Computed values

With AM05, we obtain for the Sc-Zr-Bi compound ScZrBi (space group I4/mmm) (-4.5% biaxial strain in the (110) plane) a calculated E_gap of 0.00 eV.

With HSE06 hybrid DFT, we obtain for Ga6NP3As2 (space group Pm) a calculated E_gap of 0.24 eV.

With PBEsol+SOC, we obtain for iron tin germanide (Fe3SnGe) (space group R-3m) (spins parallel) a calculated E_gap of 0.00 eV.

Calculations on SnAsO4 (space group I-4m2) with DFT-LDA yield a calculated E_gap of 0.00 eV.

With HSE06 hybrid DFT, we obtain for Sr4MgZnSb4 (space group Cm) (+1.5% biaxial strain in the (001) plane, other dimensions held) a calculated E_gap of 1.17 eV.

With r2SCAN meta-GGA, we obtain for VAl3C2P2 (space group P-3m1) a calculated E_gap of 0.00 eV.

Calculations on the Fe-Sn compound FeSn5 (space group I4/mcm) with PBEsol+DMFT yield a calculated E_gap of 0.00 eV.

With HSE06+D3(BJ), we obtain for TiSe2 (space group P63mc) (+1.6% biaxial strain in the (0001) plane, other dimensions held) (remark: doubtful) a calculated E_gap of 0.29 eV. Measurements on unstrained TiSe2 (1T, normal (undistorted) phase, P-3m1) find a band gap of 0.08 eV (single crystal, ARPES).

With DFT-LDA, we obtain for Ge2SSe3 (space group Cm) a calculated E_gap of 0.96 eV.

With HSE06 hybrid DFT, we obtain for GaInAl4P4As2 (space group Cm) (+4.5% uniaxial strain along [001]) a calculated E_gap of 1.91 eV.

With r2SCAN meta-GGA, we obtain for InAgSeTe (space group R3m) a calculated E_gap of 0.00 eV.

Calculations on CuSr2Sb2O8 (space group C2/m) with HLE17 yield a calculated E_gap of 0.00 eV.